Q: What does optB88-vdW give for rhombohedral Lu₄IrCuZn₂ [R3̄m, no. 166] (remark: doubtful)?
A: The near-Fermi-level density of states (DOS, window half-width ≈ 0.2 eV) is 0.440 states/eV per atom.

Task: estimate the WC+SOC result for tetragonal CoNi₂Ge₆ [I4/mmm, no. 139].
Answer: near-Fermi-level density of states (DOS, window half-width ≈ 0.2 eV) 0.411 states/eV per atom

Q: What does PBE+rVV10L give for trigonal WSTe [P3m1, no. 156] (using the HfSTe cell parameters) (remark: doubtful)?
A: The near-Fermi-level density of states (DOS, window half-width ≈ 0.2 eV) is 0.406 states/eV per atom.

Task: estimate the DFT (PBE) result for AlSn [P-6m2] (-4.5% uniaxial strain along [0001], other dimensions held).
Answer: near-Fermi-level density of states (DOS, window half-width ≈ 0.2 eV) 0.369 states/eV per atom and σ (uniaxial, tension positive) -5.933 GPa

Q: What does vdW-DF give for tetragonal Ru₂Ni [P4/nmm, no. 129] (+2% biaxial strain in (100), no Poisson relaxation)?
A: The near-Fermi-level density of states (DOS, window half-width ≈ 0.2 eV) is 1.366 states/eV per atom.

Task: estimate the DFT (PBE) result for monoclinic Pt₃NiGeSi₃ [Pm, no. 6] (P = 8 GPa).
Answer: near-Fermi-level density of states (DOS, window half-width ≈ 0.2 eV) 0.258 states/eV per atom

Task: estimate the RPBE result for trigonal RuPdNiSi₆ [P3m1, no. 156].
Answer: near-Fermi-level density of states (DOS, window half-width ≈ 0.2 eV) 0.277 states/eV per atom

Q: What does optB88-vdW give for Zn [R-3m]?
A: The near-Fermi-level density of states (DOS, window half-width ≈ 0.2 eV) is 0.302 states/eV per atom.

Q: What does DFT (PBE) give for B2 ScRu [Pm3̄m, no. 221] (under uniaxial strain of -3.6% in the [001] direction)?
A: The near-Fermi-level density of states (DOS, window half-width ≈ 0.2 eV) is 0.928 states/eV per atom, the ⟨v_F⟩ is 5.057 10⁵ m/s, the E_strain is 14.36 meV/atom and the σ (uniaxial, tension positive) is -7.873 GPa.

Q: What does DFT (PBEsol) give for hexagonal Ni₄Bi₃Sb [P6̄m2, no. 187] (under uniaxial strain of -1.5% in the [11̄00] direction)?
A: The near-Fermi-level density of states (DOS, window half-width ≈ 0.2 eV) is 0.616 states/eV per atom, the E_strain is 1.322 meV/atom and the σ (uniaxial, tension positive) is -1.503 GPa.

Task: estimate the DFT (PBE) result for HfTi3N4 [Cmmm] (+2% biaxial strain in the (001) plane).
Answer: near-Fermi-level density of states (DOS, window half-width ≈ 0.2 eV) 0.445 states/eV per atom

Q: What does DFT (PBE) give for hexagonal WSiC₂ [P6₃mc, no. 186] (-1% (112̄0) biaxial strain)?
A: The near-Fermi-level density of states (DOS, window half-width ≈ 0.2 eV) is 0.451 states/eV per atom.

Task: estimate the DFT (r2SCAN) result for rhombohedral AgSn [R3̄m, no. 166].
Answer: near-Fermi-level density of states (DOS, window half-width ≈ 0.2 eV) 0.305 states/eV per atom

Task: estimate the DFT (PBE) result for trigonal Pb₃Ge₂Si [P3m1, no. 156] (P = 1.5 GPa).
Answer: near-Fermi-level density of states (DOS, window half-width ≈ 0.2 eV) 0.143 states/eV per atom

Task: estimate the DFT (PBE) result for rhombohedral ScTi₂FeO₆ [R3, no. 146].
Answer: near-Fermi-level density of states (DOS, window half-width ≈ 0.2 eV) 0.367 states/eV per atom, spin polarization P close to the Fermi level -99.34 % and max. atomic spin moment m_s 3.353 μB

Q: What does DFT (PBEsol) give for Al [Fm-3m]?
A: The near-Fermi-level density of states (DOS, window half-width ≈ 0.2 eV) is 0.384 states/eV per atom, the ⟨v_F⟩ is 14.91 10⁵ m/s, the Voigt–Reuss–Hill shear modulus is 35.56 GPa, the E_Hill is 93.34 GPa, the elastic modulus C11 is 122.9 GPa and the elastic modulus C12 is 63.03 GPa.
When it is measured, the shear modulus is 25 GPa (fcc, 298 K), the Young's modulus is 70 GPa (fcc), the C11 is 108.2 GPa (single crystal, 293 K, isothermal) and the C12 is 62.2 GPa (fcc, single crystal, 298 K).

Q: What does DFT (PBE) give for monoclinic Ta₂NbMoC₄ [Cm, no. 8] (+1.6% (001) biaxial strain)?
A: The near-Fermi-level density of states (DOS, window half-width ≈ 0.2 eV) is 0.324 states/eV per atom, the E_strain is 10.87 meV/atom and the average in-plane stress (σ_xx + σ_yy)/2 (tensile > 0) is 10.16 GPa.

Task: estimate the DFT (r2SCAN) result for RuCuAg [I4mm] (+1.5% biaxial strain in the (110) plane, other dimensions held).
Answer: near-Fermi-level density of states (DOS, window half-width ≈ 0.2 eV) 0.878 states/eV per atom and ⟨v_F⟩ 3.987 10⁵ m/s

Task: estimate the DFT (r2SCAN) result for CdI2-type PtSe₂ (under uniaxial strain of -2% in the [0001] direction).
Answer: near-Fermi-level density of states (DOS, window half-width ≈ 0.2 eV) 0.195 states/eV per atom and ⟨v_F⟩ 4.889 10⁵ m/s

Q: What does DFT-LDA give for Ni2SeS [P-6m2] (+5.4% shear strain between [1-100] and [0001]) (remark: doubtful: the average over energy may be far from the value at the Fermi level itself, and can even change the other way)?
A: The near-Fermi-level density of states (DOS, window half-width ≈ 0.2 eV) is 0.590 states/eV per atom.

Task: estimate the DFT (PBE) result for orthorhombic MnCoPdNi [Pmm2, no. 25].
Answer: near-Fermi-level density of states (DOS, window half-width ≈ 0.2 eV) 0.732 states/eV per atom, ⟨v_F⟩ 3.024 10⁵ m/s, spin polarization P close to the Fermi level -57.95 % and max. atomic spin moment m_s 3.616 μB

Task: estimate the WC result for monoclinic Co₃Ni [P2/m, no. 10].
Answer: near-Fermi-level density of states (DOS, window half-width ≈ 0.2 eV) 0.829 states/eV per atom, spin polarization P close to the Fermi level -62.00 % and max. atomic spin moment m_s 1.681 μB

Q: What does WC give for orthorhombic Hf₂NiCu [Amm2, no. 38] (+1.6% (010) biaxial strain) (remark: doubtful: the average over energy may be far from the value at the Fermi level itself, and can even change the other way)?
A: The near-Fermi-level density of states (DOS, window half-width ≈ 0.2 eV) is 0.973 states/eV per atom.

Q: What does DFT-LDA give for cubic NiO (-0.8% (110) biaxial strain) (remark: not the ground state)?
A: The near-Fermi-level density of states (DOS, window half-width ≈ 0.2 eV) is 0.992 states/eV per atom, the ⟨v_F⟩ is 3.993 10⁵ m/s and the max. atomic spin moment m_s is 0.000 μB.
Measurements on unstrained NiO (rhombohedrally distorted rocksalt, antiferromagnetic, Fm-3m) find an ordered moment of 1.9 μB (for Ni, 7.7 K, neutron powder diffraction).